[BEEF-vdW] rock salt YN, (111) in-plane biaxial strain of -0.5%: volume = 14.7 Å³/atom; vs lab value: unstrained YN (Fm-3m): volume 14.50 Å³/atom (diffraction)
[PBEsol] tetragonal CrRu₂Ni₉ [P4/mmm]: volume = 11.0 Å³/atom
[PBEsol] orthorhombic MgGa₂SiAs₄ [Fmm2]: volume = 23.1 Å³/atom
[PBEsol] tetragonal ordered CdSe₀.₅Te₀.₅ [P4/nmm], uniaxial strain ∥ [100]: +3%: volume = 24.8 Å³/atom
[PBEsol] monoclinic FePdNi [C2/m]: volume = 12.2 Å³/atom
[HSE12s] TiFePt2 [I4/mmm] (remark: doubtful): volume = 14.7 Å³/atom
[AM05] RuAg2O2F4 [C2/m]: volume = 17.1 Å³/atom
[PBEsol] Sc2PdNi3Al2 [P3m1]: volume = 14.8 Å³/atom
[r2SCAN] orthorhombic ZrZnInAl [Pmmm]: volume = 18.3 Å³/atom
[SG4] monoclinic Ca₄AgPd₃Zn₂ [C2]: volume = 21.4 Å³/atom
[HSE06] orthorhombic Zr₄In₂AlGa [Cmmm]: volume = 20.4 Å³/atom
[BEEF-vdW] rhombohedral CaInSeS [R3m]: volume = 26.0 Å³/atom
[rigid-ion Morse (force field)] SrSiO3 [Pm-3m], -1% biaxial strain in the (001) plane: volume = 10.4 Å³/atom; vs lab value: unstrained SrSiO3 (C2/c): volume 14.87 Å³/atom (293 K, diffraction)
[r2SCAN+D3(BJ)] rhombohedral C₅P₄ [R3c]: volume = 21.4 Å³/atom
[PBEsol] tetragonal MgNi₂O₄ [I4₁/a], FM state: volume = 9.8 Å³/atom
[r2SCAN] rhombohedral La₂NiZnO₆ [R-3]: volume = 11.5 Å³/atom